simple cubic elemental tin by r²SCAN+rVV10 => average volume per atom 28.1 Å³ per atom; vs lab value: Sn (I41/amd): volume = 27.06 Å³/atom (298 K, diffraction)
monoclinic Y2Bi2O in #12, (40-1) surface by r²SCAN+rVV10 => specific surface energy 0.81 J m-2
rhombohedral PaTaC2 in #166, (10-14) surface by r2SCAN => E_vac − EF 2.74 eV
CrVO4-type indium orthophosphate by r²SCAN+rVV10 => magnetic moment 0.00 μB/atom
Cu3VO4 in I-42m by r²SCAN+U => calculated lowest direct bandgap 0.54 eV; vs lab value: optical gap = 1.17 eV (roughly, at an unstated temperature, by diffuse reflectance, on a powder)
cubic Ti9Ru15Ge8 in #216 by r2SCAN => ρ_calc 9.45 g/cm^3, formation energy with respect to competing phases 43 meV atom⁻¹, cohesion energy 5.96 eV/atom, total DOS at the Fermi energy 0.21 per eV per atom
orthorhombic Ni5Pt3 in #71 by r2SCAN => ρ_calc 14.58 g/cm^3, formation energy with respect to competing phases 6 meV atom⁻¹, cohesion energy 5.14 eV/atom, total DOS at the Fermi energy 1.02 per eV per atom
Cs5Rb10Cu15SbO4(AsO4)9 in Cm, (001) surface by r2SCAN (remark: may be polar) => specific surface energy 0.49 J m-2
orthorhombic Rb2CuVTe4 in #70, (001) surface by r²SCAN+rVV10 => VBM depth below vacuum 4.24 eV
cubic NbPtAl in #216 by r2SCAN => E_form -0.80 eV/atom
monoclinic NaTiS4 in #14 by r2SCAN => high-frequency dielectric constant ε∞ (r2SCAN) 6.41
orthorhombic WPN in #62 by HSE06 => calculated energy band gap 0.69 eV
Nb3V2Te4 in Cm by r²SCAN+rVV10 => ρ_calc 7.26 g/cm^3, formation energy with respect to competing phases 45 meV atom⁻¹, cohesion energy 4.94 eV/atom
monoclinic Na4Ag2MnCl8 in #12 by HSE06 => calculated energy band gap 4.59 eV
rhombohedral SrBiMgSbO6 in #146 by r²SCAN+rVV10 => modulus of rigidity 72 GPa, elastic modulus 180 GPa
GdB2C2 in P4/mbm by r2SCAN => average volume per atom 10.5 Å³ per atom
RbTiTe2 in R-3m by r²SCAN+rVV10 (remark: the magnetic order is undecided) => maximum local magnetic moment 0.95 μB, saturation magnetization 0.09 T, spin polarization ratio at the Fermi energy (absolute value) 100 %, E(lowest non-FM order) − E(FM) 0.0 meV per magnetic atom
tetragonal ordered Mg0.75Zn0.25Sc2Se4 in #115 by r²SCAN+rVV10 => magnetic moment 0.00 μB/atom
monoclinic Se2S in #5 by r²SCAN+rVV10 => E_form 0.04 eV/atom
triclinic ZnGa23Nb5PO48 in #1 by r2SCAN => E_form -2.19 eV/atom
rhombohedral Zr3Au2C2 in #166 by r2SCAN => ρ_calc 10.09 g/cm^3, cohesion energy 6.41 eV/atom, total DOS at the Fermi energy 0.27 per eV per atom
orthorhombic MgZnVO4 in #74 by r2SCAN => modulus of rigidity 77 GPa, elastic modulus 202 GPa
orthorhombic MnFe3Al2 in #65 by r2SCAN => average volume per atom 12.7 Å³ per atom
β′-YMg7, (130) surface by r2SCAN => E_vac − EF 3.58 eV